First-principles data

At the HSE12s level, monoclinic HgCd₅Se₃Te₃ [No. 6] shows a theoretical lowest direct band-gap energy E_dir of 0.852 eV.

At the HSE06@PBE level, orthorhombic beryllium silicon nitride (under uniaxial strain of -2.4% in the [010] direction) shows a theoretical lowest direct band-gap energy E_dir of 6.625 eV.

According to r²SCAN, Cu4Sb4Se3STe4 [Pm] (-3% biaxial strain in the (001) plane) has a theoretical lowest direct band-gap energy E_dir of 0.664 eV.

At the evGW0@PBEsol level, orthorhombic ordered GeSe₀.₅Te₀.₅ [No. 31] shows a theoretical lowest direct band-gap energy E_dir of 0.947 eV.

According to HSE06+D3, rhombohedral As₂SSe₂ [No. 166] (under uniaxial strain of +2.4% in the [11-20] direction) has a theoretical lowest direct band-gap energy E_dir of 0.840 eV, a hole effective mass (harmonic mean over directions) of 0.382 m_e, a strain energy of 4.329 meV per atom and a stress along the uniaxial loading direction (positive for tension) of 2.655 GPa.

At the MN15 level, cubic krypton [No. 229] shows a theoretical lowest direct band-gap energy E_dir of 9.468 eV. In the lab, Kr (solid, Fm-3m) shows a band gap of 11.6 eV (single crystal).

According to LDA, Zn2SiO4 [I-42d] (-3% uniaxial strain along [001], other dimensions held) has a theoretical lowest direct band-gap energy E_dir of 3.119 eV. Experiment gives unstrained Zn2SiO4 (willemite, R-3) a band gap of 5.4 eV.

According to GLLB-SC, wurtzite gallium phosphide [No. 186] (under +1.5% shear between [1-100] and [0001]) has a theoretical lowest direct band-gap energy E_dir of 2.203 eV. Measurements on GaP (P63mc) find a band gap of 2.19 eV (nanostructure, film, 10 K, photoluminescence excitation).

At the r²SCAN level, In4AlN5 [Cm] shows a theoretical lowest direct band-gap energy E_dir of 0.465 eV.

At the HSE06@PBE level, W3MoO12 [Pmmm] (+1.6% biaxial strain in the (010) plane, other dimensions held) shows a theoretical lowest direct band-gap energy E_dir of 1.948 eV.

According to WC, cubic ordered Be₃Cd₀.₅Hg₀.₅Se₄ [No. 216] has a theoretical lowest direct band-gap energy E_dir of 1.769 eV.

According to GGA-PBEsol, tetragonal HfGeN₂O [No. 107] (remark: doubtful: the gap is so narrow that the bands may be crossed or inverted) has a theoretical lowest direct band-gap energy E_dir of 0.862 eV.